- LaY2O4I (space group P4/mmm), on the lattice of LaBi2O4I: MACE-MPA-0 (machine-learned potential) C11 154.1 GPa, C12 45.45 GPa, C13 6.69 GPa, C33 53.47 GPa, C44 -13.31 GPa
- C18H12N4 (space group P-1): optB88-vdW calculated direct gap Eg,dir 1.503 eV
- Ni3Au (space group I4/mmm), on the lattice of Ni3Cu: hybrid DFT (HSE06) (remark: doubtful: the run may have ended in a false, metastable or unconverged electronic or spin state) total magnetic moment per atom 0.59 μB/atom [measured: unstrained Ni0.75Au0.25 (alloy, Fm-3m): saturation moment per atom 0.32 μB (quenched solid solution, from saturation magnetisation extrapolated to 0 K)]
- Hf (space group R-3m, rhombohedral): r2SCAN+rVV10 DOS near EF (about ±0.2 eV) 0.911 states/eV per atom, mean carrier speed at the Fermi energy 3.965 10⁵ m/s
- InCd2Ag3Ba3Ge6 (space group F222, orthorhombic), shear strain of +1.12% between the [010] and [100] directions: PET-MAD-S 1.6 (machine-learned potential) strain energy 0.433 meV per atom, shear stress component 0.496 GPa
- SiH2Br2 (space group C2/c, monoclinic), P = 6 GPa: PBEsol+D3(BJ) atomic volume 14.7 Å³ per atom
- Ni2Co4Fe (space group R3m, rhombohedral), under biaxial strain of -0.5% in the (0001) plane: DFT (PBEsol) total magnetic moment per atom 1.43 μB/atom
- In2AgNi2 (space group P3m1, trigonal): DFT (PBEsol) C33 214.5 GPa, C44 32.16 GPa, isotropic Poisson ratio (VRH) 0.354, longitudinal sound speed in the polycrystalline material 4.283 km/s, vt (polycrystal) 2.035 km/s, elastic Debye temperature θD 267.0 K
- As7PS12 (space group Pm): r2SCAN+D3(BJ) harmonic mean of the directional hole effective masses 1.046 m_0
- Mg3Sr2BaO6 (space group C2, monoclinic), shear strain of +3% between the [100] and [010] directions: DFT (PBEsol) harmonic mean of the directional hole effective masses 2.858 m_0, strain energy 1.746 meV per atom, shear stress component 1.191 GPa
- Al2In2SeS3 (space group C2/m, monoclinic): vdW-DF3-opt2 calculated E_gap 0.00 eV
- WNiP (space group P-62m), -2.4% uniaxial strain along [0001]: hybrid DFT (HSE06) DOS near EF (about ±0.2 eV) 0.551 states/eV per atom
- Mg4SiGeO8 (space group F-43m, cubic): hybrid DFT (HSE06) lattice parameter a 8.153 Å, volumetric mass density 3.994 g/cm3, average nearest-neighbor distance ⟨dNN⟩ 1.810 Å, d_min(Si–first shell) 1.671 Å, longest Si–neighbour distance in the first coordination sphere 1.671 Å
- TiSiSe (space group P4/nmm, tetragonal): DFT (r2SCAN) (remark: doubtful: it relaxed to a cell whose proportions differ from the given one's by over 8%) wavenumber of the lowest-lying optical phonon at the Brillouin zone centre (negative if imaginary) 99.97 cm⁻¹
- SnPbS2 (space group Amm2, orthorhombic), under biaxial strain of -1% in the (001) plane: r2SCAN+rVV10 longest S–neighbour distance in the first coordination sphere 2.893 Å, (001) out-of-plane strain 0.518 %
- MnHgNa2Cl6 (space group R3, rhombohedral): rMS-RPBEl atomic volume 25.9 Å³ per atom
- NiAuS2 (space group P2/c, monoclinic): DFT (PBEsol) atomic volume 16.4 Å³ per atom
- SnMn2YSi (space group I4mm, tetragonal), +1% uniaxial deformation along [110]: DFT (PBEsol) lattice parameter a 3.957 Å, unit-cell parameter c 11.15 Å, volumetric mass density 6.574 g/cm3, average nearest-neighbor distance ⟨dNN⟩ 2.525 Å, d_min(Si–first shell) 2.337 Å, longest Si–neighbour distance in the first coordination sphere 2.337 Å
- Rh2Cr (space group I4/mmm, tetragonal): AM05 heat of formation -0.08 eV atom⁻¹
- PbHgCu2Se2Te2 (space group C2, monoclinic): MACE-MPA-0 (machine-learned potential) atomic volume 29.2 Å³ per atom
- HfSnPtSe6 (space group R3): PET-OMat-S+D3(BJ) (machine-learned potential) (remark: doubtful: it relaxed to a cell whose proportions differ from the given one's by over 8%) heat of formation -0.64 eV atom⁻¹
- GaIn2P2As (space group Cm, monoclinic): evGW0@r2SCAN calculated direct gap Eg,dir 1.258 eV
- CsCl-type RhIn (space group Pm-3m), -1.5% biaxial strain in the (001) plane: SG4 (remark: doubtful) strain energy -4.732 meV per atom
- Co4FeCr3 (space group I4/mmm, tetragonal), under biaxial strain of +1.5% in the (001) plane: DFT (PBEsol) (remark: doubtful) total magnetic moment per atom 0.00 μB/atom
- SnRb2Cl6 (space group Fm-3m, cubic), in the K2SnCl6 lattice: HSE06@PBE calculated E_gap 3.79 eV [measured: unstrained SnRb2Cl6 (Fm-3m): optical gap 4.42 eV (powder, diffuse reflectance)]
- CrMn2Si (space group I4/mmm, tetragonal): PBEsol+SOC (remark: doubtful) DOS near EF (about ±0.2 eV) 1.092 states/eV per atom, maximum site-projected spin moment 1.694 μ_B, magnitude of the largest atomic orbital magnetic moment 0.007 μ_B
- C7H6N2 (space group P21, monoclinic), P = 0.5 GPa: HSE06+D3 lattice parameter a 7.372 Å, unit-cell parameter b 5.655 Å, unit-cell parameter c 7.570 Å, volumetric mass density 1.425 g/cm3, average nearest-neighbor distance ⟨dNN⟩ 1.129 Å, d_min(N–first shell) 1.026 Å
- MnHfSb (space group P4/nmm, tetragonal): DFT (PBEsol) calculated E_gap 0.00 eV
- C7H3F2N (space group P21/m, monoclinic), P = 3 GPa: PET-OMAD-S+D3(BJ) (machine-learned potential) wavenumber of the lowest-lying optical phonon at the Brillouin zone centre (negative if imaginary) 35.49 cm⁻¹
- MnBa2O3 (space group P-3m1, trigonal), P = 4 GPa: SCAN maximum site-projected spin moment 4.529 μ_B
- GeSb2Se4 (space group I-4m2, tetragonal): AM05 atomic volume 25.5 Å³ per atom
- RhRuTi6 (space group I4/mmm, tetragonal): MS-PBEl heat of formation -0.42 eV atom⁻¹